DFT-LDA run on Sc3InYN5 in Imm2 finished: mean electron effective mass = 0.29 electron masses
DFT (PBEsol) run on hexagonal KCuTe in No. 194 finished: formation energy = -0.56 eV per atom
r2SCAN meta-GGA run on monoclinic Ba2AuIn3 in No. 8 finished: formation energy = -0.65 eV per atom
DFT (PBEsol) run on MgAlB4 in P6/mmm, 1 + 1 superlattice finished: density = 2.947 g/cm³, mean distance to the nearest neighbour = 1.974 Å, lattice constant a = 3.029 Å, lattice constant c = 6.700 Å, mean distance from Mg to its 12 nearest neighbours = 2.498 Å, mean distance from Al to its 12 nearest neighbours = 2.349 Å [measured: MgAlB4 (P6/mmm): a = 3.052, c = 6.711 Å (powder XRD)]
r2SCAN meta-GGA run on cubic Hf3Sn in No. 221, on the lattice of Ti3Sn (remark: without LO-TO splitting) finished: highest zone-center phonon frequency = 219 cm⁻¹
HSE06 hybrid DFT run on monoclinic Pd3Si in No. 12 finished: calculated band gap = 0.00 eV
rVV10 run on trigonal ZrWSe3Te in No. 156 finished: lowest optical phonon at the zone centre (negative if imaginary) = 26.57 cm⁻¹
PET-OMat-S (machine-learned potential) run on rhombohedral Ca3MoO6 in No. 148 (remark: without LO-TO splitting) finished: highest zone-center phonon frequency = 724 cm⁻¹